## Co₄Ni₃Cu (space group P2/m, monoclinic)
DFT (PBEsol) results
net magnetization: 1.03 μ_B/atom

## K₂MoO₄ (space group Fd3̄m, cubic)
HLE17 results
calculated smallest direct gap: 4.663 eV

## Pd3O8 (space group R-3), on the lattice of Ni3O8
HLE17 results
electronic DOS in a window of about ±0.4 eV centered on the Fermi energy: 0.502 states/eV per atom

## Cd7Se6Te (space group R3m)
HSE06 hybrid DFT results
calculated smallest direct gap: 0.842 eV

## PbZn₂O₃ (space group Immm, orthorhombic), at 10 GPa
HSE06 hybrid DFT results
unit cell dimension a: 3.280 Å
b: 4.174 Å
c: 10.38 Å
mass density: 9.018 g/cm³
mean nearest-neighbour (NN) spacing: 2.086 Å
shortest Zn–neighbor distance in the first coordination shell: 1.949 Å

## Ga₄N₂PSb (space group Amm2, orthorhombic)
WC results
cell volume per atom: 17.5 Å³/atom

## GaAl₄N₂As₃ (space group I4̄m2, tetragonal), at 3 GPa
HISS results
calculated bandgap energy: 0.34 eV

## RePd₂Co (space group I4/mmm, tetragonal)
r2SCAN meta-GGA results
cell volume per atom: 13.4 Å³/atom

## Sc4SiSe2S (space group Pmmm)
HISS+SOC results
calculated bandgap energy: 0.00 eV

## HgZnTe2 (space group P63mc)
PET-OMat-S (machine-learned potential) results
cell volume per atom: 33.1 Å³/atom

## Sr₆AsP₂At₃ (space group C2/m, monoclinic)
DFT (PBEsol) results
cell volume per atom: 35.0 Å³/atom

## SrSnTi₂O₆ (space group R3, rhombohedral)
v2-sregTM results
calculated bandgap energy: 2.12 eV

## In₂Al₂PSb₃ (space group P4mm, tetragonal)
DFT (PBEsol) results
calculated bandgap energy: 0.00 eV

## TaNi2 (space group Cmmm)
r2SCAN meta-GGA results
cell volume per atom: 12.9 Å³/atom
measured: TaNi2 (I4/mmm): volume 13.11 Å³/atom (diffraction)

## Ag₂TiN₂ (space group P3̄m1, trigonal)
DFT (PBEsol) results
remark: without LO-TO splitting
highest phonon wavenumber at q = 0 (without LO–TO splitting): 595 cm^-1

## BiAs2Te3 (space group P-3m1), +2.4% shear strain between [1-100] and [0001]
PBEsol+D3(BJ) results
energy relative to the unstrained structure: 3.200 meV atom⁻¹
shear stress component: 1.576 GPa

## Zr₅Sb (space group Cmmm, orthorhombic)
DFT (PBEsol) results
cell volume per atom: 21.8 Å³/atom

## C8H2Cl4O4 (space group C2/m), at 4.5 GPa
r²SCAN+D3(BJ) results
remark: doubtful
electron effective mass m*: 2.04 m0

## ordered Sn₀.₆Si₀.₄ (space group R3̄m, rhombohedral), at 1 GPa
PET-MAD-S 1.6 (machine-learned potential) results
cell volume per atom: 28.3 Å³/atom

## ordered Mg₀.₅Cd₀.₅Ag (space group P4/mmm, tetragonal)
HISS results
cell volume per atom: 18.8 Å³/atom
measured: Mg0.5Cd0.5Ag (Fm-3m): volume 18.29 Å³/atom (diffraction)

## Ru₅Co₇ (space group P3m1, trigonal)
r2SCAN meta-GGA results
cell volume per atom: 12.1 Å³/atom

## InGa₄Al₂As₇ (space group R3m, rhombohedral)
r2SCAN meta-GGA results
E_form: -0.48 eV/atom

## L21 MnCo₂Al, -1.5% biaxial strain in the (001) plane
TASK results
electronic DOS in a window of about ±0.2 eV centered on the Fermi energy: 0.658 states/eV per atom
avg. Fermi velocity vF: 3.089 10⁵ m/s
spin polarization around the Fermi energy: -33.75 %
maximum site-projected spin moment: 3.277 μB

## BaAgNaSe2 (space group Cmme)
HSE12+SOC results
cell volume per atom: 27.1 Å³/atom

## α-CF₄ (space group C2/c, monoclinic), at 8 GPa
HSE06+D3 results
b: 3.784 Å
c: 7.765 Å
mass density: 3.071 g/cm³
mean nearest-neighbour (NN) spacing: 1.319 Å
shortest C–neighbor distance in the first coordination shell: 1.319 Å
maximum first-shell C–neighbour separation r_max: 1.320 Å
measured: CF4 (C2/c): a = 8.435, b = 4.32, c = 8.48 Å (diffraction, on the paper's own axes)

## In₂Al₂NP₃ (space group P3m1, trigonal)
r2SCAN meta-GGA results
E_form: -0.33 eV/atom

## Ga₄NbO₈ (space group C2/m, monoclinic)
DFT-LDA results
remark: doubtful: it includes the strain energy of another functional's geometry
E_form: -2.36 eV/atom

## Hg₃SnSeTe₃ (space group R3m, rhombohedral)
r2SCAN meta-GGA results
remark: doubtful
c: 41.79 Å

## Ga2B2N3P (space group R3m), on the lattice of In2B2N3P
rev-vdW-DF2 results
electronic DOS in a window of about ±0.2 eV centered on the Fermi energy: 0.146 states/eV per atom

## As₂Se₃, sheet
DFT (PBEsol) results
remark: without LO-TO splitting
highest phonon wavenumber at q = 0 (without LO–TO splitting): 257 cm^-1

## Zr₂N₂Te (space group Immm, orthorhombic), +3% biaxial strain in the (001) plane
DFT-LDA results
cell volume per atom: 19.3 Å³/atom

## double perovskite Ba₂CdWO₆ (space group Fm3̄m, cubic)
r2SCAN meta-GGA results
GH: 61.08 GPa
E_VRH: 159.2 GPa
C11: 223.7 GPa
C12: 90.32 GPa
C44: 57.61 GPa